Computed values

[PET-OMAD-S (machine-learned potential)] K2Be2AsP (P-6m2) (remark: without LO-TO splitting): highest zone-center phonon frequency = 578 cm⁻¹
[PBEsol] MgSiN2 (P3m1) (remark: without LO-TO splitting): highest zone-center phonon frequency = 1039 cm⁻¹ [measured: MgSiN2 (wurtzite-derived orthorhombic, Pna21): highest zone-centre phonon = 1026 cm⁻¹ (powder, Raman)]
[MACE-MPA-0 (machine-learned potential)] rock-salt ZrN (Fm-3m) (remark: without LO-TO splitting): highest zone-center phonon frequency = 413 cm⁻¹
[PET-OMat-S (machine-learned potential)] Cd3B2Ge3C2 (P-6m2) (remark: without LO-TO splitting): highest zone-center phonon frequency = 637 cm⁻¹
[PET-OMat-S (machine-learned potential)] In4BSb5 (R3m) (remark: without LO-TO splitting): highest zone-center phonon frequency = 501 cm⁻¹
[vdW-DF2] GaInN2 (P3m1), at 0.5 GPa (remark: without LO-TO splitting): highest zone-center phonon frequency = 565 cm⁻¹
[PBEsol] HfCrFe2 (P4/mmm), -3.6% uniaxial strain along [001], other dimensions held (remark: without LO-TO splitting): highest zone-center phonon frequency = 297 cm⁻¹
[MACE-MPA-0 (machine-learned potential)] Na3As-type Rb3As (P63/mmc), -2% biaxial strain in the (0001) plane (remark: without LO-TO splitting): highest zone-center phonon frequency = 109 cm⁻¹
[PBE] C15 Laves phase TaV2, +1.2% biaxial strain in the (001) plane (remark: without LO-TO splitting): highest zone-center phonon frequency = 354 cm⁻¹
[PBE] In2AlP3 (P3m1), -1% biaxial strain in the (11-20) plane (remark: without LO-TO splitting): highest zone-center phonon frequency = 425 cm⁻¹
[PBE] CuAu-I ordered GaInAs2 (P-4m2) (remark: without LO-TO splitting): highest zone-center phonon frequency = 231 cm⁻¹
[PBEsol] Hg2SSe (P3m1), +2% uniaxial strain along [0001], other dimensions held (remark: without LO-TO splitting): highest zone-center phonon frequency = 235 cm⁻¹
[PET-OMat-S (machine-learned potential)] ZrHf3Si4 (Pmm2) (remark: without LO-TO splitting): highest zone-center phonon frequency = 346 cm⁻¹
[PBEsol] Ga2AlP3 (I-4m2) (remark: without LO-TO splitting): highest zone-center phonon frequency = 445 cm⁻¹
[PBE] NbMo (Cmmm) (remark: without LO-TO splitting): highest zone-center phonon frequency = 240 cm⁻¹
[PET-MAD-S 1.6 (machine-learned potential)] WMoCSi (P3m1) (remark: without LO-TO splitting): highest zone-center phonon frequency = 643 cm⁻¹